Simulation summary

Q: What does DFT (PBE) give for V₃Mn₃Sn₂ (P-6m2)?
A: The density of states within about 0.4 eV of the Fermi level is 0.878 states/eV per atom, the spin polarisation near the Fermi level is 8.44 % and the largest spin moment on one atom is 1.505 μB.

Q: What does DFT-LDA give for WS2 (P63/mmc)?
A: The bulk modulus is 64 GPa.
Experimentally, WS2 (P63/mmc) has a bulk modulus of 61 GPa.

Q: What does PET-OMAD-S (machine-learned potential) give for Al₂Ga₂P₂AsSb (Cm) (2:2 superlattice)?
A: The shear modulus (Hill average) is 35.74 GPa, the Young's modulus (Hill average) is 91.12 GPa and the highest zone-centre vibration of the computed cell is 415.6 cm⁻¹.

Task: estimate the rVV10 result for SnPbSSe (Pm) (2 + 2 superlattice).
Answer: mean distance from Sn to its 3 nearest neighbours 2.867 Å and mean distance from Pb to its 3 nearest neighbours 3.013 Å

Q: What does DFT (PBE) give for Hf₂TiCrN₄ (P-3m1) (2:2 superlattice)?
A: The density of states within about 0.4 eV of the Fermi level is 0.391 states/eV per atom, the spin polarisation near the Fermi level is 9.36 % and the largest spin moment on one atom is 2.295 μB.

Task: estimate the r2SCAN+D3(BJ) result for a 2D sheet of cadmium(II) bromide (bilayer, parallel stacking, Br above subsurface Br).
Answer: lattice constant a 3.988 Å, mean distance to the nearest neighbour 2.785 Å, height between the outermost atoms 9.459 Å and spacing of the two layers' centres 6.321 Å

Q: What does SevenNet-l3i5 (machine-learned potential) give for LaScTa2O8 (Cm)?
A: The formation energy is -3.15 eV/atom.

Q: What does DFT (PBEsol) give for BaCaNb₂O₆ (Amm2)?
A: The volume is 13.1 Å³/atom.

Q: What does DFT (PBEsol) give for Na₂MgGeO₄ (C2/m) (remark: doubtful)?
A: The hole mass (harmonic mean over directions) is 1.105 m_e.

Task: estimate the HSE06@PBE result for a 2D sheet of gallium monosulfide (parallel-stacked bilayer, S on top of Ga).
Answer: computed band gap 2.82 eV

Q: What does MACE-MPA-0+D3(BJ) (machine-learned potential) give for a sheet of GaTe (two layers, parallel, Te over Te)?
A: The binding energy of the two layers is 0.171 J/m².

Task: estimate the MS2 result for a 2D sheet of HfSTe (bilayer, 180° twist, Te on top of Te) (remark: doubtful).
Answer: work function 4.85 eV

Task: estimate the SevenNet-0 (machine-learned potential) result for Mn₂NiCuBiSb (Pmm2) (1:1 superlattice).
Answer: volume 19.1 Å³/atom

Q: What does DFT (PBEsol) give for nickel monoboride (Pnma)?
A: The volume is 7.9 Å³/atom.
Measurements on NiB (Cmcm) find a volume of 8.02 Å³/atom (diffraction).

Q: What does PET-OMat-S+D3(BJ) (machine-learned potential) give for a 2D sheet of zirconium(IV) sulfide (parallel-stacked bilayer, S on top of Zr)?
A: The binding energy of the two layers is 0.352 J/m².

Task: estimate the PBE0 result for SnGeSi₄ (Pmma) (2:2 superlattice).
Answer: computed band gap 1.28 eV

Task: estimate the r2SCAN+rVV10 result for a 2D sheet of CrPCl (parallel-stacked bilayer, P on top of Cl).
Answer: net magnetic moment 0.67 μB/atom

Q: What does SevenNet-l3i5+D3(BJ) (machine-learned potential) give for HfZrSn₂O₈ (C222)?
A: The bulk modulus is 166 GPa.

Task: estimate the PBE+D3(BJ) result for a 2D sheet of WSSe (bilayer, one layer rotated by 180°, S directly above W) (remark: doubtful).
Answer: electron affinity 3.29 eV

Task: estimate the DFT (PBE) result for Pb₅SnS₆ (C2/m) (remark: doubtful: it includes the strain energy of another functional's geometry).
Answer: formation energy -0.53 eV/atom

Task: estimate the r2SCAN+rVV10 result for a 2D sheet of CdSc₂Se₄ (bilayer, one layer rotated by 180°, Se directly above Sc) (remark: doubtful).
Answer: ionization energy 5.44 eV

Q: What does rev-vdW-DF2 give for a 2D sheet of B₂CTe (parallel-stacked bilayer, B on top of Te)?
A: The density of states within about 0.2 eV of the Fermi level is 0.225 states/eV per atom and the binding energy of the two layers is 0.699 J/m².

Q: What does PET-MAD-S 1.6+D3(BJ) (machine-learned potential) give for Mg₂RbAgF₆ (P4/mmm) (2:2 superlattice)?
A: The formation energy is -3.19 eV/atom.

Q: What does revPBE give for Sc₂PBi (R-3m)?
A: The density of states within about 0.4 eV of the Fermi level is 0.515 states/eV per atom.